Calculated properties

Q: What does HSE06+D3 give for ThOSe [No. 129]?
A: The cell parameter a is 3.980 Å and the lattice parameter c is 6.942 Å.
When ThOSe (P4/nmm) is measured, a = 4.04, c = 7.02 Å (PbFCl type).

Q: What does PBE+D3 give for zinc-blende CdSe [No. 216]?
A: The cell parameter a is 6.111 Å.
When it is measured, a = 6.05 Å (sphalerite, 298 K).

Task: estimate the HSE06+D3 result for Rb3Sb2Br9 [P-3m1].
Answer: V/N 35 Å3/atom
When it is measured, the volume is 37.89 Å³/atom (diffraction).

Task: estimate the DD-r2SCANH with spin-orbit coupling result for SrHI3O9 [P21/c] (on the r2SCAN structure).
Answer: theoretical minimum direct band gap 5.77 eV

Q: What does r2SCANh give for Na2IrO3 [No. 12]?
A: The theoretical band gap Eg is 0.7 eV.
In the lab, Na2IrO3 (C2/m) shows a band gap of 0.34 eV (monoclinic layered honeycomb, single crystal, 130 K, angle-integrated photoemission with in-situ potassium deposition).

Task: estimate the r2SCAN0 result for Mg4Nb2O9 [P-3c1].
Answer: electronic contribution to the dielectric constant 3.49

Q: What does LDA give for MnPS3 [C2/m]?
A: The V/N is 17 Å3/atom.

Task: estimate the r2SCAN+D3 result for CeRhAs [No. 62].
Answer: K0 108 GPa
Experiment gives CeRhAs (Pnma) a bulk modulus of 70 GPa (250 K, synchrotron powder XRD in a diamond anvil cell to 2.5 GPa).

Q: What does SCAN give for LaAuSb2 [P4/nmm]?
A: The E_form is -0.9 eV per atom.

Task: estimate the BEEF-vdW result for B20 RuGe [No. 198].
Answer: cell parameter a 4.903 Å
Measurements on it find a = 4.85 Å (cubic).

Q: What does vdW-DF3-opt2 give for In [I4/mmm]?
A: The V/N is 27 Å3/atom.
Measurements on In (I4/mmm) find a volume of 26.14 Å³/atom (diffraction).

Q: What does revPBE give for C14 ScFe2?
A: The V/N is 14 Å3/atom.
In experiments on ScFe2 (Fd-3m), the volume is 14.53 Å³/atom (diffraction).

Task: estimate the RPBE result for ZnTe [No. 216].
Answer: νTO(Γ) 158 cm-1
As measured, ZnTe (F-43m) has a zone-centre TO phonon of 5.47 THz.

Q: What does mTASK give for Rb5Li6B11O22 [C2] (on the r2SCAN structure)?
A: The theoretical minimum direct band gap is 8.44 eV.

Task: estimate the B3LYP result for B2 TlBr.
Answer: second-order elastic constant C33 34.0 GPa, second-order elastic constant C44 2.5 GPa and second-order elastic constant C66 2.5 GPa
In experiments on it, the C44 is 7.54 GPa (cubic, single crystal, 298 K).

Task: estimate the rev-vdW-DF2 result for filled skutterudite CeFe4P12 [No. 204].
Answer: theoretical minimum direct band gap 0.52 eV
As measured, CeFe4P12 (Im-3) has a band gap of 0.13 eV (filled skutterudite, single crystal, fit to activated behaviour).

Task: estimate the revPBE result for La4FeSb2S10 [No. 57].
Answer: magnetic moment per atom 0.2 Bohr magnetons per atom

Q: What does HSEsol give for ErSi [No. 63]?
A: The V/N is 20 Å3/atom.
Experimentally, ErSi (Cmcm) has a volume of 20.52 Å³/atom (diffraction).

Q: What does B3LYP give for tetragonal Ru2Ge3?
A: The E_form is -0.3 eV per atom.

Q: What does GGA-PBEsol give for YbVO4 [I41/amd] (remark: the same as without the splitting, since it is a metal in PBEsol)?
A: The highest Γ phonon frequency (with NAC) is 891 cm-1.

Q: What does B3LYP give for Na2ZnSn2S6 [No. 43]?
A: The theoretical band gap Eg is 3.0 eV.
In experiments on Na2ZnSn2S6 (Fdd2), the band gap is 2.71 eV (orthorhombic).

Task: estimate the HSEsol, Reuss's bound, as under hydrostatic pressure result for Ca2CuO3 [Immm].
Answer: K0 126 GPa

Task: estimate the revPBE+D3 result for rock-salt LiH.
Answer: static dielectric constant κ 12
As measured, it has a static permittivity of 13.2 (298 K, 6Li isotope).

Q: What does r2SCAN+D3 give for fluorite-type AuIn2?
A: The K0 is 75 GPa.

Q: What does BEEF-vdW give for CeSn3 [No. 221]?
A: The cell parameter a is 4.776 Å.
In the lab, CeSn3 (Pm-3m) shows a = 4.722 Å (ordered Cu3Au type).

Task: estimate the r²SCAN result for zinc-blende CuBr.
Answer: V/N 23 Å3/atom
Experiment gives CuBr (F-43m) a volume of 23.09 Å³/atom (diffraction).

Task: estimate the r2SCAN0 result for KYbW2O8 [No. 15].
Answer: theoretical band gap Eg 6.3 eV

Q: What does vdW-DF-cx give for K2EuGeSe5 [P21/c] (remark: in its own antiferromagnetic order)?
A: The magnetic moment per atom is 0.0 Bohr magnetons per atom.

Q: What does r2SCAN+rVV10 give for half-Heusler HfPdSn?
A: The cohesion energy is 5.65 eV per atom.

Q: What does GGA-PBEsol give for AlB2-type YB2?
A: The cell parameter a is 3.272 Å and the lattice parameter c is 3.827 Å.
Experimentally, YB2 (P6/mmm) has a = 3.304, c = 3.843 Å (polycrystal, X-ray diffraction).

Q: What does r2SCANh give for Ca2Fe2O5 [Pnma]?
A: The V/N is 12 Å3/atom.
Experimentally, Ca2Fe2O5 (Pnma) has a volume of 12.38 Å³/atom (diffraction).

Q: What does PBE+D3 give for AlBr3 [P21/c]?
A: The V/N is 33 Å3/atom.
In experiments on it, the volume is 34.16 Å³/atom (293 K, diffraction).